Simulation summary

When HfTaCu (No. 107) is calculated with DFT-PBEsol, the resistivity times mean free path, ρλ (in the basal plane) is 7.356 10⁻¹⁶ Ω m² and the resistivity times mean free path, ρλ (along c) is 10.35 10⁻¹⁶ Ω m².

We ran DFT-PBEsol on InGa3P3Sb (No. 6) and found that its lowest optical phonon at the zone centre (negative if imaginary) is 42.78 cm⁻¹.

When RuPdGa2 (No. 123) is calculated with MS1, the formation energy is -0.6 eV per atom.

When HfZr5Rh4Cu2 (I4mm) is calculated with DFT-PBEsol (remark: without LO-TO splitting), the highest zone-center phonon frequency is 214 cm⁻¹.

When ordered Sn0.5Ge0.5 (No. 12) (at 2 GPa) is calculated with GFN1-xTB (tight binding), the volume is 27 Å³ per atom.

When GaSn3C3N (No. 6) is calculated with DFT-r2SCAN (remark: without LO-TO splitting), the highest zone-center phonon frequency is 700 cm⁻¹.

We ran DFT-r2SCAN on La2Zn2Sn (Immm) and found that its electron-phonon coupling constant λ is 1.395 and its electrons' mean free path at 300 K is 1.785 nm.

When L10 TaIr is calculated with DFT (LDA), the formation energy is -0.6 eV per atom.

When HfTiN2O (No. 107) (+1.6% biaxial strain in the (110) plane) is calculated with DFT-PBEsol, the energy relative to the unstrained cell is 8.801 meV/atom and the mean in-plane stress, positive in tension is 5.748 GPa.

When Cd2Sn2S3Se (No. 160) (on the lattice of Pb2Sn2S3Se) is calculated with TPSSh, the calculated band gap is 0.8 eV.

We ran DFT-r2SCAN on wurtzite-stannite CdCu2SiS4 and found that its volume is 19 Å³ per atom. In the lab, CdCu2SiS4 (Pmn21) shows a volume of 19.24 Å³/atom (diffraction).

When SnSi4 (C2/m) is calculated with GFN1-xTB (tight binding), the highest zone-centre vibration of the computed cell is 483.8 cm⁻¹.

When NiCu3In2 (No. 164) is calculated with PET-OMat-S (machine-learned potential), the volume is 15 Å³ per atom.

We ran DFT-r2SCAN on ordered Cd0.5Hg0.5S (No. 122) and found that its elastic constant C33 is 71.46 GPa, its elastic constant C44 is 24.22 GPa, its Poisson's ratio (Hill average) is 0.378, its longitudinal speed of sound in a polycrystal is 3.648 km/s, its transverse speed of sound in a polycrystal is 1.616 km/s and its elastic Debye temperature is 183.7 K.

When Ba2Sb (Fm-3m) is calculated with r2SCAN-L, the calculated band gap is 0.0 eV.

When HfNb (No. 11) is calculated with DFT-PBEsol (remark: doubtful), the resistivity at 300 K is 64 μΩ cm.